DFT results

When PtNiSi₂ [Pmn2₁] (+3% uniaxial strain along [010]) is calculated with CHGNet 0.3.0 (machine-learned potential), the volume per atom is 13.9 Å^3/atom.
When TiGeSiO₆ [P2] (-1.2% uniaxial strain along [001]) is calculated with MACE-MPA-0 (machine-learned potential), the volume per atom is 16.9 Å^3/atom.
When NiCuAl₃ [P3m1] is calculated with DFT (PBEsol), the volume per atom is 14.0 Å^3/atom.
We ran PBEsol+D3(BJ) on GaS [R3̄m] and found that its calculated band gap is 1.41 eV. Experiment gives GaS (3-layer polytype, R-3m) a band gap of 2.55 eV (film, room-temperature photoluminescence).